First-principles data

PBEsol predicts that Pb3HfNb2O9 in Cmmm (-2% biaxial strain in the (001) plane) has a mean density of states in a window of roughly ±0.4 eV centred on EF of 0.302 states/eV per atom, a total energy per atom referenced to zero strain of 14.53 meV per atom and an avg. in-plane stress (+ = tension) of -8.815 GPa.
rSCAN predicts that intermetallic IrCo₂ in Immm, No. 71 (+4.5% isotropic strain within the (010) plane) has a mean density of states in a window of roughly ±0.4 eV centred on EF of 1.117 states/eV per atom and a highest spin moment of any atom of 2.081 Bohr magnetons.
PBEsol predicts that W4GeSi7 in Pm (-0.8% biaxial strain in the (001) plane) has a mean density of states in a window of roughly ±0.4 eV centred on EF of 0.143 states/eV per atom.
PBE predicts that calcium zinc arsenide (Ca₃Zn₄As₄) in Immm, No. 71 (under an applied pressure of 5 GPa) has a mean density of states in a window of roughly ±0.4 eV centred on EF of 0.160 states/eV per atom.
PBEsol predicts that Na₂PF in P3, No. 143 (under uniaxial strain of -0.75% in the [0001] direction) has a mean density of states in a window of roughly ±0.4 eV centred on EF of 0.393 states/eV per atom, a total energy per atom referenced to zero strain of 0.168 meV per atom and a uniaxial stress σ (positive in tension) of -0.301 GPa.
PBEsol gives W3Mo3Co7 in R3m (on the lattice of Nb3Mo3Co7) a mean density of states in a window of roughly ±0.4 eV centred on EF of 1.137 states/eV per atom, a near-EF spin polarization of -4.27 % and a highest spin moment of any atom of 0.865 Bohr magnetons.
PBEsol gives PbSi₂Ge₃ in C222, No. 21 (-1.5% isotropic strain within the (010) plane) a mean density of states in a window of roughly ±0.4 eV centred on EF of 0.083 states/eV per atom.
PBEsol predicts that manganese platinum carbide (Mn₃PtC) in P-4m2, No. 115 has a mean density of states in a window of roughly ±0.4 eV centred on EF of 0.736 states/eV per atom and a highest spin moment of any atom of 2.471 Bohr magnetons.
LDA gives Ge5S4Se6 in P-3m1 (+1.2% biaxial strain in the (0001) plane) a mean density of states in a window of roughly ±0.4 eV centred on EF of 0.255 states/eV per atom, a total energy per atom referenced to zero strain of 2.618 meV per atom and an avg. in-plane stress (+ = tension) of 1.689 GPa.
PBE predicts that L10 PtCo in P4/mmm (remark: not the ground state) has a mean density of states in a window of roughly ±0.4 eV centred on EF of 1.466 states/eV per atom and a highest spin moment of any atom of 1.556 Bohr magnetons. In the lab, it shows an ordered moment of 1.7 μB (for Co, on a powder).
r2SCAN+rVV10 predicts that Mo₂V₂S₇Te in P3m1, No. 156 has a mean density of states in a window of roughly ±0.4 eV centred on EF of 0.248 states/eV per atom, a near-EF spin polarization of -34.27 % and a highest spin moment of any atom of 0.983 Bohr magnetons.
PBEsol gives intermetallic Ti₂NbCo₉ in Cmmm, No. 65 a mean density of states in a window of roughly ±0.4 eV centred on EF of 1.316 states/eV per atom.
RPBE predicts that Nb3CO2 in P-3m1 (on the lattice of Nb3CN2) has a mean density of states in a window of roughly ±0.4 eV centred on EF of 0.576 states/eV per atom.
r²SCAN predicts that copper nickel selenide (Cu₂NiSe₃) in P-6m2, No. 187 (under an applied pressure of 3 GPa) has a mean density of states in a window of roughly ±0.4 eV centred on EF of 0.563 states/eV per atom, a near-EF spin polarization of -35.57 % and a highest spin moment of any atom of 0.739 Bohr magnetons.
LDA gives HfTiTa₂Nb₂C₆ in P3m1, No. 156 (uniaxial [0001] strain of +2.4%, laterally clamped) a mean density of states in a window of roughly ±0.4 eV centred on EF of 0.312 states/eV per atom, a total energy per atom referenced to zero strain of 10.77 meV per atom and a uniaxial stress σ (positive in tension) of 13.05 GPa.
r2SCAN+D3(BJ) predicts that B₂NP in P3m1, No. 156 (under an applied pressure of 6 GPa) has a mean density of states in a window of roughly ±0.4 eV centred on EF of 0.215 states/eV per atom.
LDA predicts that Ti₂GeSi₃ in C222, No. 21 has a mean density of states in a window of roughly ±0.4 eV centred on EF of 0.367 states/eV per atom.
PBE gives lithium copper zirconium sulfide (LiCuZr₄S₈) in F-43m, No. 216 (remark: doubtful) a mean density of states in a window of roughly ±0.4 eV centred on EF of 0.384 states/eV per atom.
PBE+D3 gives barium gold indium chloride (Ba₂AuInCl₈) in P4mm, No. 99 (under an applied pressure of 2 GPa) (remark: doubtful) a mean density of states in a window of roughly ±0.4 eV centred on EF of 0.189 states/eV per atom.
r²SCAN gives Au2CuSn3 in C2/m (-3.6% biaxial strain in the (100) plane) a mean density of states in a window of roughly ±0.4 eV centred on EF of 0.346 states/eV per atom, a total energy per atom referenced to zero strain of 26.36 meV per atom and an avg. in-plane stress (+ = tension) of -5.622 GPa.
r2SCAN+rVV10 gives Pt5S3Se7 in Cm a mean density of states in a window of roughly ±0.4 eV centred on EF of 0.185 states/eV per atom.
PBEsol gives hafnium cobalt germanide (HfCo₆Ge₆) in P6/mmm, No. 191 a mean density of states in a window of roughly ±0.4 eV centred on EF of 0.757 states/eV per atom.
r²SCAN predicts that SbVSe2Te2 in P2/m has a mean density of states in a window of roughly ±0.4 eV centred on EF of 0.399 states/eV per atom and a highest spin moment of any atom of 1.676 Bohr magnetons.
PBE gives MoReS₃Se in P3m1, No. 156 a mean density of states in a window of roughly ±0.4 eV centred on EF of 0.456 states/eV per atom, a near-EF spin polarization of 11.01 % and a highest spin moment of any atom of 0.453 Bohr magnetons.